| Crystal | Symmetry | Case | Method | Remark | Result | expt. |
|---|---|---|---|---|---|---|
| Ag2CuAu2 | I4mm | - | hybrid DFT (HSE06) | - | formation energy -0.02 eV per atom | - |
| Cd3Zn4S5Se2 | R3m | - | hybrid DFT (HSE06) | - | calculated smallest direct gap 1.682 eV | - |
| Ba2AgPd3Zn4 | C222 | - | DFT (LDA) | doubtful: it includes the strain energy of another functional's geometry | formation energy -0.36 eV per atom | - |
| Na3GaI4 | I4/mmm | uniaxial [110] strain of +3% | DFT-PBEsol | - | calculated smallest direct gap 1.829 eV | - |
| CsICl6 | R-3 | - | MS1 | - | hole mass (harmonic mean over directions) 2.201 m_e | - |
| Pb3Ti2SnO9 | Cm | -3% uniaxial strain along [001] | DFT (r2SCAN) | - | volume 12.8 Å³ per atom | - |
| Ti2W5 | Fmmm | -2.25% biaxial strain in the (001) plane, other dimensions held | EAM (force field) | - | energy relative to the unstrained cell 30.40 meV/atom; mean in-plane stress, positive in tension -14.01 GPa | - |
| InGaP2 | P3m1 | +1.5% isotropic strain within the (0001) plane | DFT (r2SCAN) | - | mean electron effective mass 0.11 electron masses | InGaP2 (alloy, F-43m): electron mass = 0.092 m_e (film, optically detected cyclotron resonance) |
| Hf3Ta2WN6 | P3m1 | uniaxial [11-20] strain of +1.5% | DFT (r2SCAN) | - | density of states within about 0.4 eV of the Fermi level 0.317 states/eV per atom; energy relative to the unstrained cell 3.288 meV/atom; uniaxial stress, positive in tension 6.894 GPa | - |
| TaRh2B4 | Immm | cell parameters taken from TaCo2B4 | DFT (r2SCAN) | - | mean distance to the nearest neighbour 1.935 Å; mean distance from the Rh site to its 7 nearest neighbours 2.178 Å | - |
| ZnS | P3m1 | - | DFT (r2SCAN) | - | lattice constant a 3.809 Å; lattice constant c 31.12 Å; density 4.138 g/cm³; mean distance to the nearest neighbour 2.333 Å; shortest distance from S to its first shell of neighbours 2.332 Å; longest distance from S to its first shell of neighbours 2.338 Å | ZnS (wurtzite, P63mc): density = 4.1 g/cm³ (300 K) |
| Sc3CoAg2 | P4/mmm | +2.25% isotropic strain within the (001) plane | DFT-PBEsol | - | density of states within about 0.2 eV of the Fermi level 0.860 states/eV per atom; spin polarisation near the Fermi level -0.71 %; largest spin moment on one atom 0.718 μB; magnetocrystalline anisotropy (positive for an easy axis) 0.011 meV/atom; magnetocrystalline anisotropy per volume (positive for an easy axis) 0.101 MJ/m³; orbital moment of the most magnetic element 0.045 μB | - |
| In2GaAlO6 | Cm | - | DFT-PBEsol | - | elastic Debye temperature 454.0 K | - |
| TaFeGa5 | P4/mmm | -2.25% isotropic strain within the (001) plane | PET-OMat-S (machine-learned potential) | - | energy relative to the unstrained cell 9.617 meV/atom; mean in-plane stress, positive in tension -4.477 GPa | - |
| Sr2AuHg3 | Imm2 | - | DFT-PBEsol | - | formation energy -0.58 eV per atom | - |
| Y6In3O2 | I4/mmm | - | DFT (r2SCAN) | - | lattice constant a 4.686 Å; lattice constant c 24.66 Å; density 5.580 g/cm³; mean distance to the nearest neighbour 2.578 Å | - |